[PET-OMat-S (machine-learned potential)] trigonal In4Al2AsSb5 [P3m1], +1% biaxial strain parallel to (0001): energy relative to the unstrained structure = 1.894 meV/atom, average of the two in-plane principal stresses (tension taken as positive) = 0.893 GPa
[r2SCAN+D3(BJ)] orthorhombic SiSe2 [Ibam], under 8 GPa: atomic volume = 21.6 Å³/atom; vs expt.: SiSe2 (Ibam) at ambient pressure: volume 28.28 Å³/atom (diffraction)
[r2SCAN] Ti4TaPd3 [P4/mmm]: atomic volume = 16.0 Å³/atom
[PET-OMat-S (machine-learned potential)] TaNb3Pt [Cm]: heat of formation = -0.25 eV per atom